First-principles data

Task: estimate the r²SCAN result for LuNiSi₂ in Cmcm.
Answer: shear modulus μ 69 GPa and elastic modulus 177 GPa

Q: What does r²SCAN give for KGa3 in I-4m2?
A: The volumetric mass density is 4.33 g cm⁻³, the decomposition energy (negative if stable) is -29 meV/atom and the cohesive energy is 2.57 eV/atom.

Q: What does r²SCAN+U give for Mn₂O₃ in Pbcn?
A: The maximum local magnetic moment is 3.30 μ_B, the net magnetization is 0.00 T and the energy of the lowest non-ferromagnetic order relative to the ferromagnetic state is -11 meV per magnetic atom.
Measurements on Mn2O3 (Pbca) find an ordered moment of 3.1 μB (for Mn, 2 K, neutron powder diffraction).

Q: What does DD-r²SCANH give for LiOH in Ama2?
A: The bandgap difference (lowest direct − fundamental, DD-r2SCANH) is 0.00 eV.

Q: What does r²SCAN give for Mn₃Os in Immm?
A: The maximum local magnetic moment is 3.63 μ_B, the net magnetization is 0.00 T, the spin polarization ratio at the Fermi energy (absolute value) is 0.0 % and the energy of the lowest non-ferromagnetic order relative to the ferromagnetic state is -314 meV per magnetic atom.

Q: What does r²SCAN give for Th₃InN in Pm3̄m?
A: The shear modulus μ is 46 GPa and the elastic modulus is 120 GPa.

Task: estimate the HSE result for CaLu₂HfO₆ in P1̄.
Answer: computed energy gap 4.4 eV

Task: estimate the r²SCAN+rVV10 result for V₃O₂F₄ in P4₁2₁2.
Answer: magnetic moment 0.8 μB per atom

Task: estimate the r²SCAN result for BeIn₂S₄ in I4̄.
Answer: high-frequency dielectric constant ε_∞ (r2SCAN) 5.56

Task: estimate the GGA-PBE result for CaP₂O₃N₂ in Pmc2₁.
Answer: ΔH_f -1.8 eV/atom

Q: What does r²SCAN+U give for KMn₃O₆ in P2/m?
A: The volumetric mass density is 3.81 g cm⁻³ and the decomposition energy (negative if stable) is 61 meV/atom.

Q: What does GGA-PBE give for SmVO₃ in Pnma (remark: 4f moments left out)?
A: The maximum local magnetic moment is 1.32 μ_B, the net magnetization is 0.00 T, the spin polarization ratio at the Fermi energy (absolute value) is 0.0 % and the energy of the lowest non-ferromagnetic order relative to the ferromagnetic state is -6 meV per magnetic atom.

Task: estimate the r²SCAN result for CsMg₂Mn₂As₃ in P4mm.
Answer: magnetic moment 0.0 μB per atom

Task: estimate the r²SCAN+rVV10 result for TlCuFe₂S₄ in P4₁22.
Answer: volume per atom 23 Å³/atom

Q: What does r²SCAN give for YIrGe in Pnma?
A: The volumetric mass density is 10.49 g cm⁻³, the decomposition energy (negative if stable) is -34 meV/atom, the cohesive energy is 6.06 eV/atom and the density of states at the Fermi level is 0.32 per eV per atom.

Q: What does r²SCAN+rVV10 give for Ag₂ZnSnS₄ in I4̄2m?
A: The bulk modulus B is 65 GPa.